## In₄GaP₄Bi (Imm2)
GFN1-xTB (tight binding) results
remark: without LO-TO splitting
highest Γ-point phonon frequency: 337 cm^-1

## VRhGa (I4mm)
MACE-MPA-0 (machine-learned potential) results
remark: without LO-TO splitting
highest Γ-point phonon frequency: 245 cm^-1

## ZrV₂O₄ (Imma), same cell size and shape as TiV₂O₄
DFT-r2SCAN results
remark: without LO-TO splitting
highest Γ-point phonon frequency: 761 cm^-1

## YAlO₃ (Pmc2₁)
DFT-r2SCAN results
remark: without LO-TO splitting
highest Γ-point phonon frequency: 805 cm^-1

## Cd₂SnPbGe₂P₂As₂ (P1), under biaxial strain of -1.6% in the (100) plane
DFT-PBEsol results
remark: without LO-TO splitting
highest Γ-point phonon frequency: 312 cm^-1

## GaAsO4 (Cmmm)
PET-OMAD-S (machine-learned potential) results
remark: without LO-TO splitting
highest Γ-point phonon frequency: 789 cm^-1

## LaGe2 (I41/amd), on the lattice of LaSi2
DFT-r2SCAN results
remark: without LO-TO splitting
highest Γ-point phonon frequency: 289 cm^-1

## Zn₂As₂O₇ (C2/m), at 15 GPa
PET-OMat-S (machine-learned potential) results
remark: without LO-TO splitting
highest Γ-point phonon frequency: 1017 cm^-1

## GaAl₂N₃ (P4/nmm), at 10 GPa
DFT-PBEsol results
remark: without LO-TO splitting
highest Γ-point phonon frequency: 827 cm^-1

## GeS₂ (P3₁21), under biaxial strain of +0.75% in the (0001) plane
DFT-r2SCAN results
remark: without LO-TO splitting
highest Γ-point phonon frequency: 407 cm^-1

## ScGaAl₂N₄ (Pmm2)
PET-OMAD-S (machine-learned potential) results
remark: without LO-TO splitting
highest Γ-point phonon frequency: 692 cm^-1

## SrCd₂TeO₆ (R-3)
DFT-HSE06 results
remark: without LO-TO splitting
highest Γ-point phonon frequency: 735 cm^-1

## AlN (Fm-3m)
DFT-PBEsol results
remark: without LO-TO splitting
highest Γ-point phonon frequency: 464 cm^-1
experiment: AlN (F-43m): highest zone-centre phonon 646 cm⁻¹ (film, infrared spectroscopic ellipsometry)

## RhPtAl₂ (Cmmm)
DFT-HSE06 results
remark: without LO-TO splitting
highest Γ-point phonon frequency: 342 cm^-1

## Ba₂PI (P-3m1)
PET-OMat-S (machine-learned potential) results
remark: without LO-TO splitting
highest Γ-point phonon frequency: 215 cm^-1

## MgScZnGa (Pmmm)
DFT-HSE06 results
remark: without LO-TO splitting
highest Γ-point phonon frequency: 280 cm^-1

## Zn₃CdO₂S₂ (C2), (001) in-plane biaxial strain of +3%, no out-of-plane cell relaxation
DFT-r2SCAN results
remark: without LO-TO splitting
highest Γ-point phonon frequency: 424 cm^-1

## Ca₄SeTe₃ (Cmmm), +3% strain along [010], no Poisson relaxation
DFT-PBEsol results
remark: without LO-TO splitting
highest Γ-point phonon frequency: 234 cm^-1

## Sb₂S₂Se (R-3m)
vdW-DF-cx results
remark: without LO-TO splitting
highest Γ-point phonon frequency: 277 cm^-1

## Cd₂HgS₂Te (Imm2)
PET-OMat-S+D3(BJ) (machine-learned potential) results
remark: without LO-TO splitting
highest Γ-point phonon frequency: 272 cm^-1

## Hg₂ZnSeTe₂ (Imm2), at 3 GPa
DFT-r2SCAN results
remark: without LO-TO splitting
highest Γ-point phonon frequency: 194 cm^-1

## NiAu2Zn3 (P4/mmm)
SevenNet-0 (machine-learned potential) results
remark: without LO-TO splitting
highest Γ-point phonon frequency: 158 cm^-1

## K₂SrPb₂Se₄ (C2/m)
SevenNet-l3i5 (machine-learned potential) results
remark: without LO-TO splitting
highest Γ-point phonon frequency: 173 cm^-1

## AgGa3As2Se2 (P-4m2), +2.4% biaxial strain in the (110) plane
DFT-r2SCAN results
remark: without LO-TO splitting
highest Γ-point phonon frequency: 274 cm^-1

## AuPbBi (P3m1)
DFT-PBEsol results
remark: without LO-TO splitting
highest Γ-point phonon frequency: 120 cm^-1

## ZnZrIrNi (F-43m), same cell size and shape as MgZrIrNi
SevenNet-l3i5 (machine-learned potential) results
remark: without LO-TO splitting
highest Γ-point phonon frequency: 125 cm^-1

## In₃AsSb₂ (P3m1)
DFT-r2SCAN results
remark: without LO-TO splitting
highest Γ-point phonon frequency: 206 cm^-1

## CsCuCdS₂ (Cmme), same cell size and shape as CsCuCdSe₂
DFT-r2SCAN results
remark: without LO-TO splitting
highest Γ-point phonon frequency: 370 cm^-1

## TiPtS₃Se (P3m1), under biaxial strain of +1.6% in the (0001) plane
rVV10 results
remark: without LO-TO splitting
highest Γ-point phonon frequency: 311 cm^-1

## PbGe (Cm), on the lattice of SnGe
DFT-PBEsol results
remark: without LO-TO splitting
highest Γ-point phonon frequency: 209 cm^-1

## HfSnO₄ (Cmmm)
DFT-PBEsol results
remark: without LO-TO splitting
highest Γ-point phonon frequency: 762 cm^-1

## VNb₂ (I4/mmm)
BEEF-vdW results
remark: without LO-TO splitting
highest Γ-point phonon frequency: 201 cm^-1